DFT results

Compound	Symmetry	System	Theory	Remark	Result	measured
Hg3S2Te	P6_3mc	-	PET-OMAD-S (machine-learned potential)	without LO-TO splitting	maximum zone-center phonon frequency (no LO-TO splitting) 273 cm^-1	-
Ni5SbTe2	I4/mmm	-	r²SCAN+rVV10	-	volume per atom 16.9 A^3/atom	-
TiCuZnIn	Pmmm	-	PET-OMAD-S (machine-learned potential)	-	lowest optical phonon frequency at Γ (imaginary shown as negative) 60.80 cm^-1	-
TlCaSeI	R3m	-	DFT (LDA)	-	lowest optical phonon frequency at Γ (imaginary shown as negative) 51.21 cm^-1; average high-frequency dielectric constant 6.218; isotropically averaged refractive index n(λ → ∞) 2.494; Δn (n_e − n_o) 0.092	-
Sr2Ba2AsSbCl2	P2/m	-	r²SCAN+D3(BJ)-ATM	-	E_form -1.92 eV/atom	-
InAl4PAs4	R3m	-	OFR2	-	volume per atom 23.2 A^3/atom	-
GeBi4STe6	P-3m1	-	rVV10	-	lowest optical phonon frequency at Γ (imaginary shown as negative) 14.91 cm^-1	-
strontium tin telluride SrSn2Te3	C2/m	-	RS-DDH	-	calculated band gap 0.90 eV	-
Ga2SiS	I-42d	-	DFT (r2SCAN)	-	lowest optical phonon frequency at Γ (imaginary shown as negative) 85.18 cm^-1; average high-frequency dielectric constant 10.21; isotropically averaged refractive index n(λ → ∞) 3.196	-
titanium nitride bromide	R-3m	-	DD-RSH-CAM	-	calculated lowest direct bandgap 2.811 eV	-
ZrPd2In	P63/mmc	-	PET-OMAD-S (machine-learned potential)	-	E_form -0.68 eV/atom	-
Al-Zr-Ti compound AlZr3Ti2	P4/mmm	-	DFT-PBEsol	doubtful	electrical resistivity at 300 K 81.2 μΩ-cm	-
vanadium	Fddd	-	vdW-DF-cx	-	calculated band gap 0.00 eV	V (Im-3m): band gap = 0 eV (a metal, no gap)
potassium thallium lead bromide KTlPb2Br6	R3	-	rev-vdW-DF2	without LO-TO splitting	maximum zone-center phonon frequency (no LO-TO splitting) 140 cm^-1	-
tantalum zirconium tungsten carbide Ta2ZrWC3	R3m	on the lattice of Ta2NbWC3	optB88-vdW	-	electronic density of states near the Fermi level (within about 0.2 eV) 0.441 states/eV per atom	-
cobalt hafnium silicide Co2HfSi2	I4/mmm	+1% biaxial strain in the (110) plane	DFT-PBEsol	-	lowest optical phonon frequency at Γ (imaginary shown as negative) 133.8 cm^-1	-
sodium beryllium arsenide NaBe4As3	P4/mmm	-	DFT (r2SCAN)	-	volume per atom 16.4 A^3/atom	-
MnTiBaAs2O	Pmmm	-	hybrid DFT (HSE06)	-	magnetization M 0.78 Bohr magnetons per atom	-
CsAuZnTe2	Cmme	-	DFT (r2SCAN)	-	density 6.149 g cm⁻³; average distance from each atom to its closest neighbor 2.893 Å; lattice parameter a 6.706 Å; cell length b 14.57 Å; unit-cell edge length c 7.192 Å; average distance between Zn and its 4 nearest neighbours 2.688 Å	-
hafnium monosulfide	P6_3/mmc	-	DFT (r2SCAN)	-	phonon-limited resistivity along the c axis at room temperature 29.56 μΩ-cm; electron MFP at room temperature 8.044 nm	-
CuSr2O2Cl	R-3m	-	optB88-vdW	-	E_form -2.60 eV/atom	-
ZnAsSe	P-3m1	-	PET-MAD-S 1.6 (machine-learned potential)	-	lowest optical phonon frequency at Γ (imaginary shown as negative) 34.19 cm^-1	-
TiAgSn	F-43m	-	PET-OMat-S (machine-learned potential)	not the ground state	volume per atom 21.4 A^3/atom	-
Rh-Pd-In compound RhPd2In3	P4/mmm	-	HSEsol+SOC	-	electronic density of states near the Fermi level (within about 0.2 eV) 0.261 states/eV per atom	-
Hf2SnSb3	P-4m2	-	DFT-PBEsol	-	electronic density of states near the Fermi level (within about 0.4 eV) 0.353 states/eV per atom	-
Rb2NaRhBr6	P-3m1	-	DFT (r2SCAN)	-	lattice parameter a 7.428 Å; unit-cell edge length c 6.971 Å; density 3.870 g cm⁻³; average distance from each atom to its closest neighbor 2.757 Å; avg. NN distance (Br) 2.515 Å	-
Mg-Hf-Cu-Zn compound MgHfCuZn	F-43m	-	SCAN	-	electronic density of states near the Fermi level (within about 0.2 eV) 0.369 states/eV per atom; average Fermi velocity 6.784 10⁵ m/s	-
Ba-Pt-Ga compound BaPt3Ga4	P4/mmm	-	N12	-	volume per atom 19.5 A^3/atom	-
cubic titanium(III) fluoride	-	-	DFT-PBEsol	-	lowest optical phonon frequency at Γ (imaginary shown as negative) 188.4 cm^-1	-
germanium(IV) sulfide	Fdd2	+4.5% shear strain between [001] and [010]	DFT-PBEsol	-	total energy per atom referenced to zero strain 0.983 meV per atom; stress in shear 0.249 GPa	-
Pt2PbSrBa2O6	Cm	-1.6% biaxial strain in the (010) plane	DFT-PBEsol	doubtful	calculated lowest direct bandgap 0.982 eV	-
lead(II) telluride	P6_3/mmc	+2.4% biaxial strain in the (11-20) plane	DFT-PBEsol	without LO-TO splitting	maximum zone-center phonon frequency (no LO-TO splitting) 104 cm^-1	unstrained PbTe (Fm-3m): highest zone-centre phonon = 31.7 cm⁻¹ (a transverse optical mode, at 300 K)